Task: estimate the r²SCAN result for 2-MnP4 (P-1) (remark: doubtful: it includes the strain energy of another functional's geometry).
Answer: formation energy from the elements -0.35 eV/atom

Q: What does MACE-MPA-0 (machine-learned potential) give for CaMgGe4O10 (P1)?
A: The formation energy from the elements is -2.15 eV/atom.

Task: estimate the AM05 result for antifluorite K2ReCl6 (Fm-3m) (remark: not the ground state; doubtful: it includes the strain energy of another functional's geometry).
Answer: formation energy from the elements -1.20 eV/atom
Experiment gives it a formation enthalpy of -1333 kJ/mol (solution thermochemistry).

Task: estimate the PET-OMat-S (machine-learned potential) result for Ni3Hf2Si4 (Cmce).
Answer: formation energy from the elements -0.74 eV/atom

Q: What does r²SCAN give for PtIrGeSi (Pmn21)?
A: The formation energy from the elements is -0.61 eV/atom.

Q: What does GGA-PBE give for BaAl2B2O7 (R32)?
A: The formation energy from the elements is -2.87 eV/atom.

Q: What does MS2 give for Ni3OsB4 (Pm) (remark: doubtful: it includes the strain energy of another functional's geometry)?
A: The formation energy from the elements is -0.12 eV/atom.

Q: What does GGA-PBEsol give for AlIn2YO6 (R3)?
A: The formation energy from the elements is -2.47 eV/atom.

Q: What does LDA give for NbTaSc2O8 (Cm) (remark: doubtful: it includes the strain energy of another functional's geometry)?
A: The formation energy from the elements is -3.37 eV/atom.

Q: What does GGA-PBEsol give for Hf3C2N (I4/mmm)?
A: The formation energy from the elements is -1.40 eV/atom.

Q: What does GGA-PBEsol give for NaAgSc2Te4 (P4/mmm)?
A: The formation energy from the elements is -0.82 eV/atom.

Q: What does r²SCAN give for HfNbC2 (P-6m2)?
A: The formation energy from the elements is -0.78 eV/atom.

Task: estimate the GGA-PBEsol result for SnHgTi2 (Pmmm).
Answer: formation energy from the elements -0.26 eV/atom

Task: estimate the GGA-PBE result for HfNa8O6 (R-3).
Answer: formation energy from the elements -1.72 eV/atom

Task: estimate the GGA-PBE result for MoWO4 (Cmmm).
Answer: formation energy from the elements -1.89 eV/atom

Task: estimate the LDA result for GaIn4Sb5 (Imm2).
Answer: formation energy from the elements -0.11 eV/atom

Task: estimate the PET-MAD-S 1.6 (machine-learned potential) result for ScInAlN3 (P3m1).
Answer: formation energy from the elements -1.12 eV/atom

Task: estimate the LDA result for PbAs2Se2Te2 (R-3m) (remark: doubtful: it includes the strain energy of another functional's geometry).
Answer: formation energy from the elements -0.14 eV/atom

Task: estimate the GGA-PBE result for NiPdSi2 (Pmc21) (remark: doubtful: it includes the strain energy of another functional's geometry).
Answer: formation energy from the elements -0.49 eV/atom

Q: What does PET-OMat-S (machine-learned potential) give for Au3Y3Se5S (R3)?
A: The formation energy from the elements is -1.05 eV/atom.

Task: estimate the vdW-DF2 result for Tl2KCsO2 (P-1).
Answer: formation energy from the elements -1.24 eV/atom

Task: estimate the PET-MAD-S 1.6+D3(BJ) (machine-learned potential) result for rocksalt scandium(III) nitride.
Answer: formation energy from the elements -2.32 eV/atom
Measurements on ScN (Fm-3m) find a formation enthalpy of -1.63 eV/atom (298 K).

Q: What does GGA-PBEsol give for Rb3KSeS4 (R3m) (remark: doubtful: it includes the strain energy of another functional's geometry)?
A: The formation energy from the elements is -0.69 eV/atom.

Task: estimate the GGA-PBEsol result for YTeCl (P63mc).
Answer: formation energy from the elements -1.74 eV/atom

Q: What does r²SCAN+D3(BJ)-ATM give for a 2D form of Bi2Sb2Se3Te3 (Cm) (1L nanosheet)?
A: The formation energy from the elements is -0.19 eV/atom.

Q: What does MACE-MPA-0 (machine-learned potential) give for MnCdTe2 (P3m1) (remark: not the ground state)?
A: The formation energy from the elements is -0.32 eV/atom.

Q: What does PBE+D3(BJ) give for In5As3Sb2 (Cm) (remark: doubtful: it includes the strain energy of another functional's geometry)?
A: The formation energy from the elements is -0.12 eV/atom.

Task: estimate the revPBE result for ZrMoTe8 (P422) (remark: doubtful: it includes the strain energy of another functional's geometry).
Answer: formation energy from the elements -0.29 eV/atom

Q: What does LDA give for FeMgF4 (Cmmm) (remark: doubtful: it includes the strain energy of another functional's geometry)?
A: The formation energy from the elements is -2.84 eV/atom.

Task: estimate the GGA-PBEsol result for GaIn4P2Sb3 (Cm).
Answer: formation energy from the elements -0.11 eV/atom

Q: What does r²SCAN give for SnSi3O8 (C2)?
A: The formation energy from the elements is -2.61 eV/atom.

Q: What does GGA-PBEsol give for GeC3 (Imm2)?
A: The formation energy from the elements is 0.67 eV/atom.